Computed values

CuBr-IV (#129) by PET-MAD-S 1.6+D3(BJ) (machine-learned potential) => average volume per atom 21.4 Å3/atom; vs lab value: CuBr (F-43m): volume = 23.03 Å³/atom (diffraction)
hexagonal NaNbS₂ (sodium niobium sulfide) (#194) by PBEsol => average volume per atom 17.5 Å3/atom; vs lab value: volume = 17.81 Å³/atom (diffraction)